rocksalt germanium monosulfide [Fm-3m, No. 225] | DFT-PBE | density 4.331 g/cm³ | mean distance to the nearest neighbour 2.718 Å | lattice constant a 5.435 Å | mean distance from the S site to its 6 nearest neighbours 2.718 Å; vs experiment: GeS (amorphous): density = 3.31 g/cm³ (red-brown form, specific gravity)
Mg2PBr, freestanding sheet | LAK (remark: doubtful) | ionization energy 4.52 eV
ordered Ta0.5Nb0.5Co3 [P4/mmm, No. 123] | SevenNet-0 (machine-learned potential) | elastic constant C44 81.14 GPa | Poisson's ratio (Hill average) 0.374 | longitudinal speed of sound in a polycrystal 5.349 km/s | transverse speed of sound in a polycrystal 2.401 km/s | elastic Debye temperature 351.2 K
Ba2TiRuO6 [Fm-3m], started as I4/m | DFT-PBE (remark: doubtful) | magnetic moment 0.20 μB per atom
scandium arsenide [P63/mmc, No. 194], starting prototype: NiAs | MACE-MPA-0 (machine-learned potential) | formation energy -1.26 eV per atom; vs experiment: ScAs (NaCl structure, Fm-3m): formation enthalpy = -65.2 kcal/mol
GePtS2Se2 [P3m1, No. 156] | PBE+rVV10L (remark: doubtful: the average over energy may be far from the value at the Fermi level itself, and can even change the other way) | density of states within about 0.4 eV of the Fermi level 0.188 states/eV per atom
TiVO3 [R-3, No. 148] | rSCAN (remark: not the ground state) | largest spin moment on one atom 2.084 μB
Y2OSe2 [Pnma] | MACE-MPA-0+D3(BJ) (machine-learned potential) | volume 21.4 Å³ per atom
La2RuAlO6 [R-3], -1.5% uniaxial strain along [0001], other dimensions held | SevenNet-l3i5 (machine-learned potential) | energy relative to the unstrained cell 1.923 meV/atom | uniaxial stress, positive in tension -3.473 GPa
cubic HfO2 [Fm-3m] | DFT-r2SCAN | calculated smallest direct gap 4.362 eV; vs experiment: HfO2 (monoclinic, P21/c): smallest direct gap = 5.61 eV (powder, 300 K, diffuse reflectance)
Sr2HfTiO6 [Amm2] | MACE-MPA-0 (machine-learned potential) | volume 13.4 Å³ per atom
2H-silicon carbide | MS2 | volume 10.4 Å³ per atom; vs experiment: volume = 10.34 Å³/atom (diffraction)
CdSnS2 [P4mm, No. 99] | rev-vdW-DF2 | formation energy -0.37 eV per atom
AlIn [P-6m2] | DFT-PBE | lowest optical phonon at the zone centre (negative if imaginary) 53.57 cm⁻¹
ScInS2Se [P2/m, No. 10] | PET-OMat-S (machine-learned potential) (remark: without LO-TO splitting) | highest zone-center phonon 326 cm⁻¹
ordered W0.25Mo0.75S2 [P-6m2, No. 187], -2.4% biaxial strain parallel to (0001) | rVV10 | lattice constant a 3.137 Å | lattice constant c 25.16 Å | density 5.638 g/cm³ | mean distance to the nearest neighbour 2.420 Å | shortest distance from S to its first shell of neighbours 2.419 Å | longest distance from S to its first shell of neighbours 2.425 Å